Task: estimate the r2SCAN+rVV10 result for tetragonal CuAlSe2(110) on a cubic CaF2(110) substrate.
Answer: work of separation 0.901 J/m2, shortest nearest-neighbour distance across the interface 1.75 Å and interfacial dipole 2.37 eV

Q: What does r2SCAN with HSE06 band edges give for a film of Ir3Sn on a-HfO2 (remark: a learned potential made the glass; doubtful)?
A: The hole injection barrier is 3.38 eV.

Task: estimate the r2SCAN+rVV10 with HSE06 band edges result for cubic Bi12GeO20(100) deposited on trigonal SiO2(01-11).
Answer: VBO (Bi12GeO20 relative to SiO2) 1.73 eV and CBO (Bi12GeO20 relative to SiO2) -2.76 eV

Q: What does r2SCAN+rVV10 with HSE06 band edges give for cubic BaS(100) deposited on cubic MgS(100)?
A: The VBO (BaS relative to MgS) is 0.135 eV and the CBO (BaS relative to MgS) is -0.634 eV.

Q: What does r2SCAN+rVV10 give for tetragonal Pd4S(100) on a hexagonal WC(11-20) substrate?
A: The work of separation is 5.00 J/m2, the shortest nearest-neighbour distance across the interface is 2.21 Å and the CPD is 0.0351 eV.

Task: estimate the r²SCAN result for a film of Bi3Y on a-HfO2 (remark: a learned potential made the glass; this method failed a lab check: effective work function on HfO₂).
Answer: effective work function 3.74 eV

Task: estimate the r²SCAN result for eulytine-type bismuth orthogermanate.
Answer: atomic volume 15.4 Å^3/atom
In the lab, Bi4Ge3O12 (I-43d) shows a volume of 15.22 Å³/atom (diffraction).

Task: estimate the r2SCAN+rVV10 result for 1L-ZrS2/1L-HfNBr.
Answer: binding energy between the layers 13.7 meV Å⁻², interfacial distance 3.41 Å and interfacial dipole 0.0896 eV

Task: estimate the r²SCAN result for Re dissolved in Cu at 600 K.
Answer: grain boundary segregation free energy -0.269 eV, strongest segregation energy -0.362 eV and solute misfit volume 4.50 Å³

Q: What does r2SCAN+rVV10 give for hexagonal Zr(10-11) on a cubic Na(110) substrate?
A: The work of separation is 1.24 J/m2, the shortest nearest-neighbour distance across the interface is 3.28 Å and the CPD is 0.823 eV.

Q: What does r2SCAN+rVV10 with HSE06 band edges give for cubic LaP(100) with a cubic TiC(100) overlayer, fit 2 (remark: this method failed a lab check: a barrier's change between two metals on one substrate)?
A: The electron injection barrier is -0.110 eV and the hole injection barrier is 0.184 eV.

Q: What does r2SCAN+rVV10 give for cubic Pd(100) on a tetragonal BaO2(001) substrate?
A: The shortest nearest-neighbour distance across the interface is 2.37 Å and the interfacial dipole is 1.60 eV.

Q: What does r2SCAN+rVV10 give for cubic Pd16S7(110) on a cubic C(110) substrate?
A: The shortest nearest-neighbour distance across the interface is 1.88 Å.

Q: What does r2SCAN+rVV10 give for cubic TiRu(110) on a rhombohedral RbDyO2(10-14) substrate, fit 2 (remark: this method failed a lab check: work of separation)?
A: The work of separation is 1.21 J/m2.

Task: estimate the r2SCAN+rVV10 result for hexagonal NbAu2(10-10) on an orthorhombic Mo2C(010) substrate.
Answer: work of separation 4.92 J/m2 and shortest nearest-neighbour distance across the interface 2.12 Å

Task: estimate the r2SCAN+rVV10 result for cubic Pt(100) on a tetragonal Cu2WS4(001) substrate.
Answer: shortest nearest-neighbour distance across the interface 2.30 Å and interfacial dipole 0.892 eV

Task: estimate the r2SCAN+rVV10 result for orthorhombic CrB(021) on a rhombohedral Ga2O3(0001) substrate (remark: this method failed a lab check: work of separation).
Answer: work of separation 2.69 J/m2

Task: estimate the r2SCAN+rVV10 result for trigonal TiSe2(0001) on a hexagonal AlN(0001)A substrate.
Answer: shortest nearest-neighbour distance across the interface 1.87 Å and interfacial dipole 1.58 eV

Q: What does r2SCAN+rVV10 with HSE06 band edges give for cubic InP(110) with a cubic RuAl(110) overlayer (remark: this method failed a lab check: a barrier's change between two metals on one substrate)?
A: The electron injection barrier is 0.216 eV and the hole injection barrier is 1.17 eV.

Task: estimate the r2SCAN with HSE06 band edges result for a film of AuBa on a-ZrO2 (remark: a learned potential made the glass; doubtful).
Answer: hole injection barrier 4.36 eV

Task: estimate the r2SCAN+rVV10 result for cubic TbMg(110) on a tetragonal ZnSiAs2(110) substrate.
Answer: shortest nearest-neighbour distance across the interface 2.73 Å and interfacial dipole -0.913 eV

Task: estimate the r2SCAN+rVV10 with HSE06 band edges result for P21/c Ca3WO6(010) on Fd-3m Si(110), fit 2.
Answer: VBO (Ca3WO6 relative to Si) -3.10 eV and CBO (Ca3WO6 relative to Si) 0.404 eV

Task: estimate the r2SCAN+rVV10 result for a (010) slab of InGa2N3 in Cm.
Answer: specific surface energy 1.78 J/m2

Task: estimate the r2SCAN+rVV10 result for cubic VTc(100) on a tetragonal Zr5Te4(110) substrate.
Answer: work of separation 2.54 J/m2, shortest nearest-neighbour distance across the interface 2.66 Å and CPD 0.405 eV